- TiAl3-type Ga3Ta: GGA-PBE density of states N(E) averaged over approximately EF ± 0.2 eV 0.213 states/eV per atom
- orthorhombic nickel monogermanide, under biaxial strain of -3.6% in the (001) plane: WC density of states N(E) averaged over approximately EF ± 0.2 eV 0.361 states/eV per atom
- HfMoN2 in P-6m2, on the lattice of HfZrN2: revPBE (remark: doubtful: the average over energy may be far from the value at the Fermi level itself, and can even change the other way) density of states N(E) averaged over approximately EF ± 0.2 eV 0.735 states/eV per atom
- TiCrN2 in P-3m1, at 15 GPa: LAK (remark: doubtful) density of states N(E) averaged over approximately EF ± 0.2 eV 0.435 states/eV per atom, mean Fermi speed 2.553 10⁵ m/s
- rhombohedral PdRu in R-3m: GGA-PBEsol density of states N(E) averaged over approximately EF ± 0.2 eV 1.413 states/eV per atom, mean Fermi speed 3.841 10⁵ m/s
- hexagonal NbWSe4 in P-6m2: PBE+D3(BJ) density of states N(E) averaged over approximately EF ± 0.2 eV 0.461 states/eV per atom
- rhombohedral Au4Fe in R-3m: PBE+rVV10L density of states N(E) averaged over approximately EF ± 0.2 eV 0.605 states/eV per atom, spin polarization near the Fermi level -51.36 %, largest atomic spin magnetic moment 2.966 Bohr magnetons
- Pd (palladium), +1% strain applied along the [111] axis: r²SCAN density of states N(E) averaged over approximately EF ± 0.2 eV 2.075 states/eV per atom, mean Fermi speed 2.876 10⁵ m/s, strain energy per atom 0.699 meV/atom, uniaxial stress σ (positive in tension) 1.606 GPa
- orthorhombic TiZrSi2 in Pmn2_1, uniaxial ε_[010] = -4.5%, ε⊥ = 0: LDA (remark: doubtful: the average over energy may be far from the value at the Fermi level itself, and can even change the other way) density of states N(E) averaged over approximately EF ± 0.2 eV 0.292 states/eV per atom
- hexagonal ZrSeTe in P-6m2, at the lattice parameters of MoSeTe: vdW-DF density of states N(E) averaged over approximately EF ± 0.2 eV 0.762 states/eV per atom
- tetragonal Au2Rh2CTe in P4mm: rev-vdW-DF2 (remark: doubtful) density of states N(E) averaged over approximately EF ± 0.2 eV 0.434 states/eV per atom
- orthorhombic GeTiSe4 in Cmmm: rSCAN density of states N(E) averaged over approximately EF ± 0.2 eV 0.353 states/eV per atom
- half-Heusler MnPtSn in F-43m: r²SCAN density of states N(E) averaged over approximately EF ± 0.2 eV 0.545 states/eV per atom, mean Fermi speed 6.808 10⁵ m/s, spin polarization near the Fermi level -22.74 %, largest atomic spin magnetic moment 4.083 Bohr magnetons; vs lab value: ordered moment 3.52 μB (cubic half-Heusler, for Mn, 2 K, powder neutron diffraction)
- orthorhombic PbSiC2 in Pmm2: rev-vdW-DF2 density of states N(E) averaged over approximately EF ± 0.2 eV 0.306 states/eV per atom, mean Fermi speed 7.938 10⁵ m/s
- tetragonal VNb4N5 in I4/mmm, under biaxial strain of +1% in the (100) plane: GGA-PBEsol density of states N(E) averaged over approximately EF ± 0.2 eV 0.544 states/eV per atom, spin polarization near the Fermi level 16.74 %, largest atomic spin magnetic moment 0.883 Bohr magnetons, strain energy per atom 2.970 meV/atom, average in-plane stress (tensile positive) 4.497 GPa
- orthorhombic W2TaTi in Pmmm: GGA-PBE density of states N(E) averaged over approximately EF ± 0.2 eV 1.219 states/eV per atom, mean Fermi speed 4.586 10⁵ m/s